First-principles data

r2SCAN+SOC run on FeIr7 in Fm-3m, at 20 GPa (remark: not the ground state) finished: net magnetic moment = 0.54 μB/atom
optB88-vdW run on HfTiS2Se2 in C2/m finished: formation energy = -1.53 eV/atom
HSE06 run on PbSiO4 in P2221 finished: volume = 18.5 Å³/atom
rVV10 run on V3S5Se in Cm finished: density of states within about 0.2 eV of the Fermi level = 0.580 states/eV per atom, shear modulus (Hill average) = 28.88 GPa, Young's modulus (Hill average) = 72.44 GPa, Poisson's ratio (Hill average) = 0.254
optPBE-vdW run on Pt5Ni in Amm2 finished: density of states within about 0.4 eV of the Fermi level = 1.749 states/eV per atom, spin polarisation near the Fermi level = -21.90 %, largest spin moment on one atom = 0.804 μB
N12 run on CdPbF6 in R-3 finished: mean electronic relative permittivity = 2.550, long-wavelength refractive index (mean over directions) = 1.597, birefringence (extraordinary less ordinary index) = 0.036
r2SCAN+SOC run on CuAsS in P-3m1, -2.4% biaxial strain in the (10-10) plane, other dimensions held finished: density of states within about 0.2 eV of the Fermi level = 0.247 states/eV per atom, energy relative to the unstrained cell = 12.99 meV/atom, mean in-plane stress, positive in tension = -4.842 GPa
PBEsol+SOC run on FePt in P4/mmm, on the lattice of TaPt finished: net magnetic moment = 1.68 μB/atom; vs experiment: unstrained FePt (P4/mmm): net moment 1.7 μB/atom
LDA run on LiPbN in P63mc finished: theoretical smallest direct gap = 1.243 eV
PET-MAD-S 1.6 (machine-learned potential) run on Mg2PtCu in P4/mmm (remark: doubtful: it relaxed to a cell whose proportions differ from the given one's by over 8%) finished: shear modulus (Hill average) = 32.29 GPa, Young's modulus (Hill average) = 87.21 GPa, Poisson's ratio (Hill average) = 0.350, longitudinal speed of sound in a polycrystal = 4.096 km/s, transverse speed of sound in a polycrystal = 1.965 km/s, elastic Debye temperature = 265.2 K
r²SCAN run on TlMgAlCl6 in P312 finished: volume = 27.3 Å³/atom
HSE06 run on ZrS in P-62m (remark: without LO-TO splitting) finished: highest zone-center phonon frequency = 384 cm-1
r²SCAN run on Rb2K3AgO2Te in Pmm2, +3% biaxial strain in the (100) plane, other dimensions held finished: energy relative to the unstrained cell = 9.651 meV/atom, mean in-plane stress, positive in tension = 1.492 GPa
r²SCAN run on Ba2SrCaS4 in P2/m finished: lowest optical phonon at the zone centre (negative if imaginary) = 69.83 cm⁻¹
PET-OMat-S (machine-learned potential) run on SrZn4Si3 in P4/mmm finished: bulk modulus = 65 GPa
PBEsol run on BaPbS2 in R-3m finished: highest zone-centre vibration of the computed cell = 231.8 cm⁻¹
PBEsol run on W5VN6 in P-6m2 finished: formation energy = -0.48 eV/atom
HISS run on MgZrTiO5 in Cmc21, at 4 GPa finished: theoretical smallest direct gap = 5.980 eV
r²SCAN run on Ba2AuSb in P4/mmm finished: density = 6.960 g/cm³, mean distance to the nearest neighbour = 3.583 Å, lattice constant a = 5.801 Å, lattice constant c = 4.206 Å, shortest distance from Au to another atom = 3.583 Å
r²SCAN run on RbAgF6 in R-3m, at 1.5 GPa (remark: without LO-TO splitting) finished: highest zone-center phonon frequency = 638 cm-1
PET-OMAD-S (machine-learned potential) run on NiAs-type RhBi finished: shear modulus (Hill average) = 43.03 GPa, Young's modulus (Hill average) = 115.9 GPa, elastic constant C11 = 164.1 GPa, elastic constant C12 = 114.9 GPa, elastic constant C13 = 92.47 GPa, elastic constant C33 = 209.1 GPa
r²SCAN run on CuPdIn in C2/m finished: phonon-limited resistivity at 300 K = 9.1 μΩ cm
PET-OMat-S (machine-learned potential) run on ordered Ga0.5Al0.5P in P-4m2, -0.8% biaxial strain in the (110) plane finished: mean lattice thermal conductivity at 300 K = 38.84 W/(m K), lattice thermal conductivity across the c axis at 300 K = 44.00 W/(m K), lattice thermal conductivity along the c axis at 300 K = 28.52 W/(m K), mean lattice thermal conductivity at 300 K with a single isotope of each element = 39.91 W/(m K)
RPA@r2SCAN run on MgTa2Ti in P4/mmm finished: formation energy = 0.20 eV/atom
rVV10 run on V2O5 in P-1, +2% uniaxial strain along [100] finished: lattice constant b = 6.600 Å, lattice constant c = 6.708 Å, density = 3.227 g/cm³, mean distance to the nearest neighbour = 1.685 Å, longest distance from O to its first shell of neighbours = 2.021 Å, mean transverse strain = -0.270 %; vs experiment: unstrained V2O5 (Pmmn): density 3.36 g/cm³ (293 K)
LDA run on LiYRhSb in F-43m finished: formation energy = -0.91 eV/atom
r2SCAN+D3(BJ)-ATM run on Sr3Bi2O8 in R-3m finished: theoretical smallest direct gap = 1.757 eV
LDA run on h-BN in P63/mmc finished: volume = 8.8 Å³/atom; vs experiment: volume 9.04 Å³/atom (diffraction)
PBEsol run on Ca2SeH2 in I4/mmm finished: bulk modulus = 52 GPa
LAK run on Al3NPAs in Cm finished: theoretical band gap = 0.78 eV
PBEsol run on Mg4HfGeO8 in F-43m finished: static dielectric constant = 9.3
PBEsol run on BiTeF in P63mc, +2% biaxial strain in the (0001) plane, other dimensions held finished: energy relative to the unstrained cell = 6.280 meV/atom, mean in-plane stress, positive in tension = 1.804 GPa